Simulation summary

Crystal & Symmetry & System & measured & Method & Remark & Result \\
\hline
Cs₂SiH₆ & No. 164 & - & - & EV93 & - & hole effective mass (harmonic mean over directions) 1.846 m_e \\
Au14AgAl & P4/mmm & neutral Al-on-Au antisite (site 3 of 5), 32-atom cell & - & v2-sregTM & - & electronic density of states near the Fermi level (within about 0.4 eV) 0.307 states/eV per atom \\
Mn₅Co₂ & No. 15 & - & - & DFT (PBEsol) & - & θD from the mean sound velocity 657.5 K \\
TaV₂Ru(110) surface & No. 216 & 6.5 Å slab & - & DFT-LDA & - & E_vac − EF 4.53 eV \\
KNbO3 & Amm2 & Ru substituting for Nb, 1 in 8 & - & DFT (PBEsol) & - & energy of substitution 6.92 eV \\
Y₂PtTe & No. 166 & - & - & r2SCAN+D3(BJ) & - & enthalpy of formation -1.44 eV atom⁻¹ \\
Ge3Si & Pmm2 & (010) surface, 13.0 Å film, hydrogen-capped & - & HSE12s & - & calculated energy band gap 1.04 eV \\
Cs₂PbZn₂S₄(010) surface & No. 12 & 8.1 Å slab & - & SG4 & - & electron affinity χ 2.22 eV \\
Sc₄AgZn(110) surface & No. 123 & 4.6 Å slab & - & DFT-LDA & - & E_vac − EF 3.40 eV \\
SrMnGe(100) surface & No. 129 & 7.9 Å slab & - & HSE12 & - & calculated energy band gap 0.00 eV \\
Rb2KTeH & P4/mmm & neutral H vacancy, 40-atom cell & - & r2SCAN meta-GGA & - & mean radial displacement of the defect's first coordination shell (positive outward) 0.051 angstrom; maximum atomic displacement in the host lattice 0.100 angstrom \\
VSnS₂Se₂ & No. 6 & - & - & r2SCAN+D3(BJ) & - & unit-cell edge length a 5.853 angstrom; b lattice parameter 3.537 angstrom; c-axis length 6.389 angstrom; density ρ 4.918 g/cm³; mean nearest-neighbour distance 2.462 angstrom; lattice angle β of the conventional cell 90.28 ° \\
Te₂SeSO₈ & No. 8 & - & - & r2SCAN meta-GGA & - & photon energy at which the absorption coefficient reaches 10 μm⁻¹ 3.665 eV; reflectance R at λ = 589 nm 14.27 %; index of refraction n for 589 nm light 2.214; extinction coefficient at 589 nm 0.000; index of refraction n for 193 nm light 1.828; extinction coefficient at 193 nm 1.000 \\
Pd2AuZn & Fm-3m & - & - & WC & doubtful: it includes the strain energy of another functional's geometry & enthalpy of formation -0.33 eV atom⁻¹ \\
Ag7Cu2 & C2/m & (100) surface, 13.0 Å film & - & DFT (PBEsol) & - & E_vac − EF 4.26 eV \\
Ti2Si & P-62m & (10-10) surface, 11.8 Å film & - & DFT (PBEsol) & - & specific surface energy 2.56 J m⁻² \\
Mn2Co4ZnIn & P4/mmm & - & - & DFT (PBEsol) & - & average volume per atom 11.9 Å³ per atom \\
Hf3Zr3GaSb2 & P-62m & - & - & PET-OMat-S (machine-learned potential) & - & single-crystal elastic constant C44 67.54 GPa; Poisson's ratio from the Hill-averaged bulk and shear moduli 0.272; polycrystalline longitudinal sound velocity 4.540 km/s; polycrystalline transverse sound velocity 2.541 km/s; θD from the mean sound velocity 301.8 K \\
gallium antimonide(001) surface & No. 136 & 8.7 Å slab & GaSb (zinc blende, F-43m): electron affinity = 4.06 eV & LAK & - & electron affinity χ 4.02 eV \\
Au₃TaSe₄ & No. 215 & zirconium at the tantalum position (ZrTa), 1 of 4 replaced & - & r2SCAN meta-GGA & - & energy of substitution -1.08 eV \\
Ga₂Al₅Sb₇ & No. 160 & neutral gallium-site vacancy (VGa) (site 2 of 2), 42-atom simulation cell & - & HSE06 hybrid DFT & - & calculated gap between the highest occupied and lowest unoccupied levels 0.000 eV \\
Pb₂HgO₂Cl₂ & No. 12 & - & - & HSE06 hybrid DFT & - & calculated energy band gap 3.38 eV \\
Ga₂Al₃BN₆ & No. 146 & neutral boron-site vacancy (VB), 48-atom simulation cell & - & PBEsol+SOC & - & total magnetization of the cell 3 μ_B; largest atomic spin magnetic moment 0.425 μ_B; maximum on-site orbital magnetic moment (absolute value) 0.000 μ_B \\
Al2SeSTe & Cc & - & - & r2SCAN meta-GGA & doubtful & hole effective mass (harmonic mean over directions) 1.693 m_e \\
RbCaCl3 & I4/mcm & (100) surface, 3.7 Å film & - & HSE06 hybrid DFT & - & ionization potential (IP) 7.58 eV \\
AgCu4In & F-43m & neutral Cu vacancy, 24-atom cell & - & DFT (PBEsol) & - & electronic density of states near the Fermi level (within about 0.4 eV) 0.341 states/eV per atom \\
SrMg₉Y₂ & No. 12 & - & - & optPBE-vdW & - & electronic density of states near the Fermi level (within about 0.4 eV) 0.834 states/eV per atom \\
LiBi & No. 123 & antimony at the bismuth position (SbBi), 1 of 16 replaced & - & r2SCAN meta-GGA & - & avg. dopant–NN distance (12 neighbors) 3.170 angstrom; relative change in volume per atom -0.412 % \\
chalcopyrite MgSiP2 & I-42d & Nb substituting for Si, 1 in 10 & undoped MgSiP2 (chalcopyrite, I-42d): band gap = 2.34 eV (UV-vis-NIR transmittance) & HSE06 hybrid DFT & doubtful & calculated max. energy gap near EF 1.390 eV \\
FeCo2Ni2 & R-3m & (0001) surface, 10.1 Å film & - & r2SCAN meta-GGA & - & magnetization M 1.63 μB/atom \\
SnSi₆C & No. 156 & neutral carbon-on-silicon antisite (CSi) (site 2 of 6), 32-atom host supercell, chemical potentials taken from the elemental phases & - & DFT (PBEsol) & - & energy of formation 1.20 eV \\
ordered Sn₀.₄Ge₀.₆Se₀.₂Te₀.₈(112̄0) surface & No. 160 & 4.3 Å slab & - & r2SCAN meta-GGA & - & specific surface energy 0.20 J m⁻² \\